1. AlCu12PtCo2 (No. 12), Al_{Co} (q = 0), supercell of 32 atoms: PBEsol mean radial displacement of the defect's first coordination shell (positive outward) 0.022 angstrom, largest displacement of a host atom 0.042 angstrom
2. GaTa4GeC2 (No. 187), Zr_{Ta} (site 2 of 2), on 1 of 16 sublattice sites: r²SCAN+rVV10 density of states within about 0.4 eV of the Fermi energy 0.384 states/eV per atom
3. Si2CGe (No. 8), V_{Si} (q = 0) (site 6 of 8), supercell of 48 atoms: GFN1-xTB (tight binding) density of states within about 0.4 eV of the Fermi energy 0.211 states/eV per atom
4. ordered Ta0.5Nb0.5Rh3Co3Al (No. 44): SOGGA11 (remark: doubtful: it includes the strain energy of another functional's geometry) formation energy referenced to the Amm2 phases of TaRh3Co3Al and NbRh3Co3Al 0.054 meV per atom
5. Ti2NbCr3N6 (No. 156), V_{Cr} (q = 0) (site 2 of 3), supercell of 48 atoms: HISS cell spin magnetic moment 28.97 μB, maximum local spin moment 2.647 μB
6. Cu2Mg2Sr3As4 (No. 164): OFR2 (remark: doubtful: it includes the strain energy of another functional's geometry) formation energy per atom -0.95 eV/atom
7. ordered AuCuAl0.5In1.5Te4 (No. 5): r2SCAN harmonic mean of the directional hole effective masses 0.092 mₑ, formation energy referenced to the I-4 phases of AuCuIn2Te4 and AuCuAl2Te4 5.571 meV per atom
8. BaClBr (Pnma), neutral Ba vacancy, 24-atom cell, from the pure elements: PBEsol formation enthalpy 7.79 eV
9. LaYSi2 (Amm2): HISS+SOC computed band gap Eg 0.00 eV
10. Sn5CdTe6 (No. 12): BEEF-vdW (remark: doubtful: it includes the strain energy of another functional's geometry) formation energy per atom -0.28 eV/atom
11. HCoOCl (No. 186): PBEsol+DMFT largest lasting magnetic moment of any d shell in the paramagnetic regime 2.892 μB, maximum instantaneous local moment of a d shell 2.910 μB
12. Al5ZnSc6 (No. 65), V_{Al} (q = 0) (site 3 of 3), supercell of 36 atoms: r2SCAN mean radial displacement of the defect's first coordination shell (positive outward) -0.124 angstrom, largest displacement of a host atom 0.180 angstrom
13. ordered LiTe0.5S1.5 (No. 14), (010) facet, 5.7 Å thick layer: LDA computed band gap Eg 1.20 eV [measured: bulk LiTe0.5S1.5 (P21/c): optical gap = 1.95 eV (at an unstated temperature, from the optical absorption spectrum)]
14. GaZnMn2 (No. 225), (110) facet, 8.3 Å thick layer: PBEsol+DMFT largest lasting magnetic moment of any d shell in the paramagnetic regime 3.685 μB, maximum instantaneous local moment of a d shell 3.779 μB
15. RuSrO3 (No. 167): PBEsol+DMFT largest lasting magnetic moment of any d shell in the paramagnetic regime 1.196 μB, maximum instantaneous local moment of a d shell 1.849 μB
16. AgKSe (No. 129), Cd_{Ag}, on 1 of 8 sublattice sites: PBEsol computed largest Eg near the Fermi energy 0.321 eV, computed occupied-unoccupied gap 0.000 eV
17. Lu3Pd4 (R-3), Cu substituting for Pd (site 2 of 3), 1 in 16: PET-MAD-S 1.6 (machine-learned potential) ΔE_sub 1.35 eV
18. Bi2Mn2Ca (No. 11): SevenNet-l3i5 (machine-learned potential) (remark: not the ground state) volume per atom 25.4 A^3/atom
19. AlB2As3 (No. 119), (100) facet, 7.1 Å thick layer: PBEsol surface energy 1.00 J/m²
20. SrHfCu4Al2 (P-6m2), Au substituting for Cu (7-fold site), 1 in 16: PBEsol ΔE_sub -0.80 eV
21. Y2PdGa (Fm-3m), (110) surface, 5.0 Å film: r2SCAN surface energy 1.07 J/m²
22. 2H-NiBaO3 (No. 194), Nb_{Ni}, on 1 of 6 sublattice sites: r²SCAN+rVV10 ΔE_sub -5.39 eV
23. AlPd6 (No. 148): r²SCAN-L density of states within about 0.4 eV of the Fermi energy 1.039 states/eV per atom
24. beta-TiAl2O5, Hf_{Ti}, on 1 of 6 sublattice sites: PBEsol+DMFT largest lasting magnetic moment of any d shell in the paramagnetic regime 0.011 μB, maximum instantaneous local moment of a d shell 1.176 μB